Crystal & Space group & Case & Functional & Remark & Result & expt. \\
\hline
BaPd2Ge & P63/mmc & neutral vacant Pd site (Va_Pd), 32-atom cell & LDA & - & DOS near EF (about ±0.4 eV) 0.574 states/eV per atom & - \\
Na2TiTeO6 & R-3 & - & HSE06 & - & calculated energy band gap 3.68 eV & - \\
YMn2Si2 & I4/mmm & - & r2SCAN & - & DOS near EF (about ±0.2 eV) 0.499 states/eV per atom; spin polarization near the Fermi level -34.49 %; largest local spin magnetic moment μ_spin 2.213 μ_B & ordered moment 2.4 μB (for Mn, 80 K, neutron powder diffraction) \\
ordered Mg0.5Zn0.5O & P2/m & O-site Se (Se_O) (next to 4 Mg and 2 Zn), 1 in 16 & r2SCAN & - & lattice constant a 5.355 Å; lattice parameter b 3.051 Å; c-axis length 10.14 Å; avg. dopant–NN distance (6 neighbors) 2.380 Å; relative change in mean atomic volume 7.624 % & - \\
Sc2ZrPd & P4/mmm & neutral Sc-on-Zr antisite (Sc_Zr), 32-atom cell, from the pure elements & HSE06 & doubtful: it includes the strain energy of another functional's geometry & formation energy 0.06 eV & - \\
SrSeV2O8 & C2/m & - & PBEsol & - & average volume per atom 14.5 Å³ per atom & - \\
Co3Ni & Pmmn & (100) facet, 7.9 Å film & r2SCAN & - & net magnetic moment μ 1.53 μB per atom & - \\
Hf12Co3Pt & Fm-3 & - & MACE-MPA-0 (machine-learned potential) & - & ω_max(Γ) of the simulation cell 163.8 cm⁻¹ & - \\